Y2ThS4 (#123) was studied in DFT-r2SCAN, where its atomic volume equals 24.5 Å3/atom. CrPS3 (C2/m) (double counting: following, kelvin: 600) was studied in PBEsol+DMFT at 600 K, where its magnetic-ion contribution to the states at the poorer edge of that gap equals 55 %. LaNdGeS (I-4m2) was studied in r²SCAN+rVV10, where its atomic volume equals 27.0 Å3/atom. Within PBE linear response, mean field, Co4NiPt (#174) (transition: Curie) is found to have a mean-field Curie temperature from linear-response theory of 1856 K. Within r²SCAN+rVV10, Ca3Mg3N4 (#6) is found to have a total magnetic moment per atom of 0.00 μB/atom. spinel MnSc2Se4 was studied in r²SCAN+rVV10, where its highest magnetic moment on any atom equals 4.28 μ_B, its magnetisation μ0M equals 0.00 T and its energy by which FM order is favored over the best competing order equals -5 meV per magnetic atom. In experiments on it, the ordered moment is 3.57 μB (for Mn, 1.25 K, neutron powder diffraction) and the saturation moment per atom is 0.6786 μB (single crystal, in a saturating field, 0.5 K, pulsed-field magnetization to 23 T). Na2MoO4 (Cmcm) was studied in DFT-HSE06, where its computed direct band gap equals 6.02 eV. In experiments on Na2MoO4 (Fd-3m), the optical gap is 4.57 eV (absorption edge from [F(R)hv]^2 plot, UV-Vis diffuse reflectance). Li10Ge5IrO18 (P1) was studied in DFT-r2SCAN, where its atomic volume equals 9.0 Å3/atom. Within DFT-HSE06, Cs3ScSb2 (#72) is found to have a computed direct band gap of 1.23 eV. CuNi2Cl6 (#12) was studied in r²SCAN+rVV10, where its atomic volume equals 19.8 Å3/atom. Within r²SCAN+rVV10, Ba2MnS3 (Pnma) is found to have a highest magnetic moment on any atom of 4.09 μ_B, a magnetisation μ0M of 0.00 T and an energy by which FM order is favored over the best competing order of -51 meV per magnetic atom. When it is measured, the ordered moment is 3.38 μB (orthorhombic Pnma, single crystal, for Mn, 4 K, single-crystal neutron diffraction). BaCu2O3 (#51) was studied in r²SCAN+rVV10, where its formation energy from the elements equals -1.52 eV/atom. PbCd2O4 (#55) was studied in DFT-HSE06, where its computed electronic band gap equals 1.19 eV. When PbCd2O4 (amorphous) is measured, the optical gap is 1.8 eV. Mn2ThSiF4 (#8) was studied in r²SCAN+U, where its formation energy from the elements equals -2.33 eV/atom. Within r²SCAN+U, Co3Se4O10Cl2 (C2/m) is found to have a total magnetic moment per atom of 0.16 μB/atom. Within DFT-r2SCAN, PdIn2S4 (#87) is found to have a formation energy from the elements of -0.64 eV/atom. RbF (Pm-3m) was studied in G0W0@r²SCAN (with r²SCAN's spin-orbit coupling added), where its computed Eg^dir (G0W0+SOC) equals 10.75 eV and its computed direct QP gap minus fundamental QP gap (G_0W_0, SOC included) equals 0.00 eV. PbU2O4Cl4 (P2/m) was studied in r²SCAN+rVV10, where its atomic volume equals 23.1 Å3/atom. Zr3InN (#221) was studied in DFT-PBE, where its formation energy from the elements equals -0.86 eV/atom. Within DFT-PBE, Ba2Cr2Se3S (Pm) is found to have a ρ of 4.82 g/cm3, an energy above the convex hull of competing phases of 78 meV atom⁻¹ and a cohesive energy Ec of 4.09 eV/atom. Mn5FeIr4 (#109) was studied in DFT-r2SCAN, where its ρ equals 13.53 g/cm3, its energy above the convex hull of competing phases equals 52 meV atom⁻¹, its cohesive energy Ec equals 5.28 eV/atom and its DOS at the Fermi level equals 0.67 per eV per atom. Within r²SCAN+rVV10, double perovskite NaBa2ReO6 is found to have an atomic volume of 14.1 Å3/atom. Measurements on it find a volume of 14.18 Å³/atom (diffraction). Within a fit to the RPA's screening (on r²SCAN's bands), RbSrBi (P4/nmm) is found to have an inverse screening radius of 1.01 Å⁻¹. MgBeSi2N4 (Pmn21) was studied in DFT-r2SCAN, where its atomic volume equals 9.4 Å3/atom. Within r²SCAN+D4, Sb6O5Cl8 (P1) is found to have a ρ of 3.99 g/cm3 and an energy above the convex hull of competing phases of 46 meV atom⁻¹. Within HSE06+D3, CuGaBr4 (P-42c) is found to have a formation energy from the elements of -0.77 eV/atom. Within r²SCAN+U, LiNiO2 (Pmmn) is found to have a ρ of 4.86 g/cm3 and an energy above the convex hull of competing phases of 8 meV atom⁻¹. Measurements on LiNiO2 (layered, R-3m) find a density of 4.7 g/cm³. Within DFT-r2SCAN, Ta2TcRh (Fm-3m) is found to have a total magnetic moment per atom of 0.00 μB/atom. Within r²SCAN+U, Fe2OCl4 (#12) is found to have a highest magnetic moment on any atom of 3.57 μ_B, a magnetisation μ0M of 0.00 T and an energy by which FM order is favored over the best competing order of -202.3 meV per magnetic atom. Within r²SCAN+rVV10, NaLiTe (#62) is found to have a total magnetic moment per atom of 0.00 μB/atom. Within DFT-r2SCAN, Na4OsO5 (I4/m) is found to have a ρ of 5.06 g/cm3, an energy above the convex hull of competing phases of 80 meV atom⁻¹ and a cohesive energy Ec of 4.19 eV/atom. Within DFT-PBE, CoCrAsO6 (#102) is found to have an incompressibility of 222 GPa.